Computed values

Formula; Symmetry; Case; Method; Remark; Result; measured
cubic SrF2; Fm-3m; -2.25% biaxial strain in the (001) plane; r2SCAN; -; theoretical band gap 7.68 eV; -
SnGeSi2O8; No. 47; -; PBE; -; volume 9.7 Å³/atom; -
Fe3Co2Mn; No. 164; lattice fixed to that of Fe3Co2Pt; PBE; -; magnetic moment 2.36 μB/atom; -
Pt2AgZn; No. 47; -; PBEsol; -; "transverse speed of sound in a polycrystal 1.768 km/s; elastic Debye temperature 241.5 K"; -
BaB2SnO6; R-3; -; HSEsol; -; theoretical smallest direct gap 5.934 eV; -
Mg4SiGe; P4/mmm; -; PBE; -; volume 22.1 Å³/atom; -
HfZr3Si4; No. 25; -; LDA; doubtful: it includes the strain energy of another functional's geometry; formation energy -0.60 eV/atom; -
CdGeN2; No. 160; at 12 GPa; PBEsol; -; "lattice constant a 3.187 Å; lattice constant c 16.99 Å; density 7.105 g/cm³; mean distance to the nearest neighbour 1.893 Å"; -
NbW2ReS8; No. 25; uniaxially strained by -0.8% along [001]; rev-vdW-DF2; -; "lattice constant a 3.186 Å; lattice constant b 12.40 Å; lattice constant c 5.468 Å; density 6.942 g/cm³; mean distance to the nearest neighbour 2.409 Å; shortest distance from Re to its first shell of neighbours 2.394 Å"; -
InAlSb2; No. 115; at 8 GPa; WC; -; volume 28.0 Å³/atom; -
TiO2; No. 152; -; GFN1-xTB (tight binding); -; electron effective mass 2.01 m_e; TiO2 (anatase, I41/amd): electron mass = 1 m_e (smallest effective mass, slightly oxygen-deficient)
Hf3CN2; P6322; +2.4% biaxial strain in the (0001) plane; r2SCAN; -; strain normal to the (0001) plane -0.705 %; -
VRuSi; No. 216; -; PBEsol; -; formation energy -0.24 eV/atom; -
In6MnSi2O9; No. 225; -; PBE+U; -; largest spin moment on one atom 3.790 μB; -
Cs2MnPtI6; No. 164; -; PET-OMat-S (machine-learned potential); without LO-TO splitting; highest zone-center phonon 127 cm-1; -
CuPt-ordered In2SbAs; -; (0001) in-plane biaxial strain of +2.4%, no out-of-plane cell relaxation; r2SCAN; -; theoretical band gap 0.00 eV; InAs0.50Sb0.50 (alloy, zinc blende, F-43m): band gap = 0.11 eV (film, 5 K, magneto-infrared transmission)
antifluorite Rb2S; -; -1% (001) biaxial strain; PBE; without LO-TO splitting; highest zone-center phonon 142 cm-1; -
YGa2AlN4; No. 160; -; r2SCAN; -; volume 10.4 Å³/atom; -
Cd4SSeTe2; No. 6; -; Stillinger-Weber (force field); -; lowest optical phonon at the zone centre (negative if imaginary) 60.16 cm⁻¹; -
zincblende GeC; No. 216; -0.75% (110) biaxial strain; PBEsol; -; electron effective mass 0.32 m_e; -
CoPt3Ge4; No. 6; -1.6% (010) biaxial strain; MACE-MPA-0 (machine-learned potential); -; "energy relative to the unstrained cell 4.464 meV/atom; mean in-plane stress, positive in tension -2.815 GPa"; -
MgZnO2; No. 156; -; r2SCAN; -; energy relative to the P4mm structure 3.00 meV/atom; -
W4SeS7; No. 160; +0.5% (0001) biaxial strain; PBE+D3(BJ); -; static dielectric constant 12.1; -
Fe2PtNi9; No. 65; -; PET-OMat-S (machine-learned potential); -; "shear modulus (Hill average) 89.52 GPa; Young's modulus (Hill average) 231.8 GPa; Poisson's ratio (Hill average) 0.294; longitudinal speed of sound in a polycrystal 5.504 km/s; transverse speed of sound in a polycrystal 2.971 km/s; elastic Debye temperature 438.8 K"; -
w-BN; P63mc; +2.25% shear strain between [1-100] and [11-20]; PBEsol; -; theoretical band gap 4.85 eV; unstrained BN (phase not stated): band gap = 6.4 eV (300 K, indirect)
Mo2S3Se; -; sheet, uniaxial ε = -0.75% along the shortest lattice translation; r2SCAN; -; transverse strain in the plane 0.191 %; -
Al4TeSeS2; R3m; -; SevenNet-0+D3(BJ) (machine-learned potential); -; lowest optical phonon at the zone centre (negative if imaginary) 23.69 cm⁻¹; -
alpha-quartz SiO2; No. 154; uniaxially strained by +1% along [0001]; rigid-ion Morse (force field); -; volume 12.8 Å³/atom; unstrained SiO2 (P3221): volume = 12.56 Å³/atom (diffraction)
PbSi2C3; No. 156; -; PBE; -; "shear modulus (Hill average) 109.9 GPa; Young's modulus (Hill average) 266.8 GPa; elastic constant C11 317.9 GPa; elastic constant C12 76.13 GPa; elastic constant C13 56.93 GPa"; -
ThOTe; P4/nmm; -; PBE0; -; theoretical band gap 1.32 eV; optical gap = 1.45 eV (at an unstated temperature, by optical absorption, on a single crystal)
PtCo2NiB2; No. 8; lattice fixed to that of MnCo2NiB2; PBEsol; -; magnetic moment 0.06 μB/atom; -
zincblende GaP; -; -; LAK; without LO-TO splitting; highest zone-center phonon 363 cm-1; highest zone-centre phonon = 367 cm⁻¹ (zinc blende, Raman spectroscopy)